Simulation summary

Formula; Symmetry; System; Method; Remark; Result; measured
Ag3Ga2BiSe6; C2/m; -; HSE06; doubtful; calculated minimum direct energy gap 0.877 eV; -
CaGeTe2; #227; -; DD-PBE0; -; "calculated minimum direct energy gap 2.104 eV; median photon energy hν for optical transitions 3.530 eV"; -
CdIn2S4; #166; using the CdBi2S4 cell parameters; HSE06+D3; -; "calculated minimum direct energy gap 1.761 eV; direction-averaged hole mass m_h (harmonic mean) 1.252 mₑ"; "unstrained CdIn2S4 (Fd-3m): hole mass 0.3 m_e; unstrained CdIn2S4 (phase not stated): smallest direct gap 2.65 eV (77 K, photovoltaic effect)"
Rb2CsNbO4; I-42m; +4.5% shear strain between [001] and [100]; evGW0@r2SCAN; -; calculated minimum direct energy gap 5.469 eV; -
ScNbO4; #65; -; DSH; -; calculated minimum direct energy gap 4.435 eV; ScNbO4 (monoclinic wolframite-type, P2/c): band gap 4.8 eV (powder, UV-vis diffuse reflectance)
SiNH6F; #160; 1 GPa; r2SCAN+D3(BJ); -; calculated minimum direct energy gap 5.495 eV; -
TlGaSSe; #156; +1.5% strain applied along the [1-100] axis; HSE06+D3; -; "calculated minimum direct energy gap 0.855 eV; strain energy per atom 1.152 meV/atom; axial stress under uniaxial loading (tensile positive) 1.006 GPa"; -
MoCl6; #162; 1 GPa; HSE06+D3; -; calculated minimum direct energy gap 1.890 eV; -
Cu2ZnSiSe4; #31; -; r2SCANh; -; calculated minimum direct energy gap 1.607 eV; smallest direct gap 2.35 eV (wurtz-stannite, 300 K)
Fe4TiSi3; #123; (001) biaxial strain, ε_∥ = +2%, ε_⊥ = 0; HSE06; -; calculated minimum direct energy gap 1.048 eV; -
SrCa3Ge4O12; Pm; -; HSE06; -; calculated minimum direct energy gap 3.564 eV; -
Sn6H16O4P2; #2; -; r2SCAN+D3(BJ); -; calculated minimum direct energy gap 2.877 eV; -
In3Ga2P2As3; #8; -; HSE06; -; calculated minimum direct energy gap 1.101 eV; -
Mg2GeTe4; #121; -; HSE06; -; "calculated minimum direct energy gap 2.203 eV; G_H 10.03 GPa; Young's modulus (Voigt–Reuss–Hill average) 26.28 GPa; elastic stiffness c11 34.48 GPa; elastic stiffness c12 13.16 GPa; elastic stiffness c13 20.79 GPa"; -
Mg3Zn4Se7; #160; -; r2SCAN+SOC; -; calculated minimum direct energy gap 1.978 eV; -
C28H14Cl2N4; #2; biaxial ε_∥ = +1.5%, (001) plane; HSE06+D3(BJ); doubtful: the k-mesh, or the interpolation on it, may be too coarse; calculated minimum direct energy gap 0.235 eV; -
K2UO4; #65; -; r2SCAN+D4; -; calculated minimum direct energy gap 2.326 eV; -
C4H12I4N2; P-1; at 1.5 GPa; HSE06; -; calculated minimum direct energy gap 2.769 eV; -
Cs3Nb2S11; C2/c; -; PBEsol; -; calculated minimum direct energy gap 1.493 eV; -
CBrN; #59; biaxial ε_∥ = +0.8%, (010) plane; HSE06+D3; -; "calculated minimum direct energy gap 6.524 eV; strain energy per atom 0.139 meV/atom; average in-plane stress (σ_xx + σ_yy)/2 (tensile > 0) 0.219 GPa"; -
Pb2Sn2HgS5; #8; biaxial ε_∥ = +0.5%, (001) plane; HSE06; -; "calculated minimum direct energy gap 1.056 eV; strain energy per atom 0.189 meV/atom; average in-plane stress (σ_xx + σ_yy)/2 (tensile > 0) 0.282 GPa"; -
Sc6AlN7; #139; 4.5 GPa; HSE06; -; calculated minimum direct energy gap 0.954 eV; -
C3H9ClSn; #11; -; GAM; -; calculated minimum direct energy gap 4.629 eV; -
Ba4Nb2O9; P63/m; -; HSE06; -; calculated minimum direct energy gap 5.237 eV; -
Pb3ZnSe2Te2; #166; -; HSE06; -; calculated minimum direct energy gap 0.886 eV; -
YGaO3; Pm-3m; on the lattice of LaGaO3; HSE06; -; calculated minimum direct energy gap 4.871 eV; -
α-CsReO4; -; 4 GPa; r2SCAN0; -; calculated minimum direct energy gap 6.731 eV; -
36H-SiC; P3m1; +1.5% uniaxial strain along [0001]; r²SCAN; -; calculated minimum direct energy gap 3.354 eV; unstrained SiC (cubic, F-43m): smallest direct gap 6.0 eV (300 K)
V2MoO8; Cmm2; -0.75% uniaxial strain along [100]; r²SCAN; -; calculated minimum direct energy gap 1.631 eV; -
RhBiTe; #198; 3 GPa; HSE06; -; calculated minimum direct energy gap 0.672 eV; -
Na3AlF6; #139; 15 GPa; HSE06; -; calculated minimum direct energy gap 7.973 eV; -
Na2LiBi3ZrS8; #12; -; r²SCAN; -; calculated minimum direct energy gap 2.439 eV; -